DFT (r2SCAN) run on ZnCuBa3Sb3 (R3, no. 146) finished: magnetic moment = 0.00 μB per atom
r²SCAN, of the electrons alone run on Pb2RaCl6 (P-3m1, no. 164) finished: birefringence = 0.024, refractive index = 1.926
r²SCAN+rVV10 run on AlLiRb2Cl6 (Fm-3m, no. 225) finished: density = 2.96 g/cm³, energy above competing phases = 0 meV/atom, cohesive energy = 3.64 eV/atom
DFT (r2SCAN) run on Al2Pd4MgSi (P4/mmm, no. 123) finished: formation energy = -0.74 eV per atom
vdW-DF3-opt2 run on SiI (P63/mmc) finished: calculated least direct gap = 0.53 eV
PBEsol, with HSE06's band energies run on SrZn2P2 (P-3m1), carriers: both finished: electrons' density-of-states mass on HSE06's bands = 1.22 mₑ, hole mobility from full matrix elements, along the best axis = 210 cm²/(V s), hole mobility in the basal plane, where the crystal is tetragonal, trigonal or hexagonal = 210 cm²/(V s), hole mobility along c, where the crystal is tetragonal, trigonal or hexagonal = 100 cm²/(V s), weighted hole mobility, the mobility times the density-of-states mass to the power 3/2 = 58 cm²/(V s), momentum relaxation time of holes = 41 fs
DFT (r2SCAN) run on vanadyl phosphate (P4/n, no. 85) finished: volume = 11.4 Å³ per atom; vs experiment: VO(PO4) (Pnma): volume = 11.87 Å³/atom (diffraction)
r²SCAN, without spin-orbit coupling, averaged at 300 K run on Cu3K3P2 (R-3m, no. 166) finished: mean hole mass = 1.32 mₑ
DFT (r2SCAN) run on Ca6BiAsN2 (Fm-3m) finished: formation energy = -1.24 eV per atom
DFT (r2SCAN) run on Ga2Mn2S5 (P-3m1, no. 164) finished: formation energy = -0.94 eV per atom
r²SCAN+rVV10 run on barium cyanamide (Pnnm, no. 58) finished: volume = 19.1 Å³ per atom
r²SCAN with independent particles and HSE06's gap, at 589 nm run on tin tungstate (I41/a, no. 88) finished: birefringence at 589 nm, if that lies below the direct gap = 0.178, refractive index at 589 nm, if that lies below the direct gap = 2.47